LAK gives BaPbZr2O6 (space group Pmm2) (-1.6% uniaxial strain along [001]) (remark: doubtful) a hole effective mass m_h* harmonically averaged over directions of 1.671 m_e. PBE gives chernovite-(Y) (yttrium arsenate) (+0.8% uniaxial strain along [100]) (remark: without LO-TO splitting) a highest phonon wavenumber at q = 0 (without LO–TO splitting) of 833 cm⁻¹. As measured, unstrained YAsO4 (I41/amd) has a highest zone-centre phonon of 888 cm⁻¹ (powder, Raman).